First-principles data

Calculations on a tin-on-silicon substitution (Sn$_{\mathrm{Si}}$) in silicon(IV) selenide (SiSe$_2$) in Ibam, #72 (6.25% Sn-doped) with r2SCAN+D3(BJ) (remark: doubtful: it relaxed to a cell whose proportions differ from the given one's by over 8%) yield a theoretical widest DOS gap near the Fermi level E$_F$ of 1.904 eV and a theoretical electronic gap between occupied and empty levels of 1.904 eV. Experiment gives undoped SiSe2 (phase not stated) a band gap of 2.4 eV.

Calculations on a neutral Hf vacancy in HfNb2AlC2 in P63/mmc (48-atom cell, from the pure elements) with DFT (PBEsol) yield a defect formation enthalpy ΔH$_f$ of 6.63 eV.

Calculations on Zn$_2$Ni$_5$As in I4/mmm, #139 with rMS-RPBEl yield a density of states N(E) averaged over approximately E$_F$ ± 0.2 eV of 0.817 states/eV per atom.

Calculations on AlTi$_4$C$_2$S(11$\bar{2}$0) in P$\bar{6}$m2, #187 (slab thickness = 7.8 Å) with hybrid DFT (HSE06) yield a density of states N(E) averaged over approximately E$_F$ ± 0.2 eV of 0.352 states/eV per atom.

Calculations on a freestanding sheet of zirconium(IV) selenide (ZrSe$_2$) in P6$_3$mc, #186 (layer number N = 1) with r2SCAN+D3(BJ) yield a hole effective mass (harmonic mean over directions) of 0.200 m_e.

With optB86b-vdW, we obtain for Al substituting for Pb (next to 6 Te) in Pb7S2Te5 in P-1 (1 in 14) (remark: doubtful: it includes the strain energy of another functional's geometry) a ΔE$_{sub}$ of 0.61 eV.

With PET-OMat-S (machine-learned potential), we obtain for a neutral Co-on-Ga antisite (8-fold site) in SrCo2Ga5 in Immm (32-atom cell, from the pure elements) a defect formation enthalpy ΔH$_f$ of 1.16 eV.

With DFT (PBEsol), we obtain for a bismuth-on-nitrogen substitution (Bi$_{\mathrm{N}}$) in calcium magnesium nitride (CaMg$_2$N$_2$) in P$\bar{3}$m1, #164 (substituted fraction x = 1/12) a theoretical widest DOS gap near the Fermi level E$_F$ of 0.930 eV and a theoretical electronic gap between occupied and empty levels of 0.930 eV. In experiments on undoped CaMg2N2 (trigonal P-3m1), the band gap is 3.2 eV (powder, 300 K, diffuse reflectance).

With DFT (PBEsol), we obtain for SnCuCa(10$\bar{1}$0) in P$\bar{6}$2m, #189 (slab thickness = 6.4 Å) a density of states N(E) averaged over approximately E$_F$ ± 0.2 eV of 0.667 states/eV per atom.

With DD-RSH-CAM, we obtain for Ni substituting for Mn in Rb2NaMnF6 in I4/mmm (1 in 4) (remark: doubtful) a theoretical widest DOS gap near the Fermi level E$_F$ of 4.724 eV.

With PBEsol+D3(BJ), we obtain for α-copper diarsenate (remark: not the ground state; doubtful: the moment doesn't fit the electron count, so bands are partly filled on this k-mesh) a largest local magnetic moment (spin contribution) of 0.515 μB.

With PET-OMat-S (machine-learned potential), we obtain for NiRuSc$_2$(1 1 0) in P4/mmm, #123 (slab thickness = 11.2 Å) a specific surface energy of 1.60 J/m^2.

Calculations on Zr substituting for V in Rb2VMnF6 in Fm-3m (1 in 4) with PBEsol+DMFT yield a maximum long-time d-shell magnetic moment in the paramagnetic phase of 4.929 μB and a maximum short-time (τ = 0) d-shell moment of 4.936 μB.

Calculations on Au2Cu4MgZn in C222 with PET-MAD-S 1.6 (machine-learned potential) yield a Hill shear modulus of 40.70 GPa, an aggregate Young's modulus Y (VRH) of 109.4 GPa, a highest zone-center phonon frequency of the computed cell of 295.6 1/cm, an excess enthalpy over a mechanical mixture of I$\bar{4}$m2 AuCu$_2$Zn and I$\bar{4}$m2 AuCu$_2$Mg of 3.088 meV/atom, a Poisson's ratio (Voigt–Reuss–Hill average) of 0.344 and a v$_L$ (polycrystal) of 3.950 km/s.

Calculations on a neutral selenium antisite on the copper site (Se$_{\mathrm{Cu}}$) in ZnCuCsSe$_2$ in Cmme, #67 (30-atom simulation cell, with respect to the elemental phases) with PET-OMat-S (machine-learned potential) yield a defect formation enthalpy ΔH$_f$ of 0.27 eV.

Calculations on Ga$_3$NbTi$_4$ in I4/mcm, #140 with hybrid DFT (HSE06) yield a theoretical E$_{gap}$ of 0.00 eV.

With optB88-vdW, we obtain for Ru$_6$Mo(0 0 1) in C2/m, #12 (slab thickness = 11.9 Å) a workfunction of 4.57 eV.

With DFT (PBEsol), we obtain for the (10-10) surface of RaSr2S3 in P-3m1 (11.3 Å film) an EA of 2.60 eV.

Calculations on a (010)-cut slab of AlZn$_2$Au$_2$ (approximately 14 Å thick, indexed in the unit cell of the ordered structure) with DFT (r2SCAN) yield a density of states N(E) averaged over approximately E$_F$ ± 0.2 eV of 0.348 states/eV per atom.

Calculations on a bromine-on-iodine substitution (Br$_{\mathrm{I}}$) in Cd$_2$P$_3$I in C2/c, #15 (substituted fraction x = 1/6) with BEEF-vdW yield a ΔE$_{sub}$ of -0.46 eV.

Calculations on a selenium-on-antimony substitution (Se$_{\mathrm{Sb}}$) (site 1 of 3) in Al$_8$P$_2$As$_3$Sb$_3$ in Cm, #8 (substituted fraction x = 1/12) with hybrid DFT (HSE06) (remark: doubtful: it includes the strain energy of another functional's geometry) yield a ΔE$_{sub}$ of -0.20 eV.

Calculations on a nitrogen-on-boron substitution (N$_{\mathrm{B}}$) in WC-type ruthenium monoboride (12.5% N-doped) with DFT (r2SCAN) yield a lattice parameter a of 2.882 Å, a lattice constant c of 2.798 Å, a mean dopant–neighbour distance over the 6 closest atoms of 2.153 Å and a relative change in volume per atom of -0.204 %.

Calculations on a zirconium-on-platinum substitution (Zr$_{\mathrm{Pt}}$) in L12 Pt$_3$Ti (16.7% Zr-doped) with PBEsol+DMFT yield a maximum long-time d-shell magnetic moment in the paramagnetic phase of 0.151 μB and a maximum short-time (τ = 0) d-shell moment of 1.598 μB.

Calculations on Si$_2$GeC$_3$ in Cm, #8 with GFN1-xTB (tight binding) yield an electron effective mass m* of 0.57 m_e.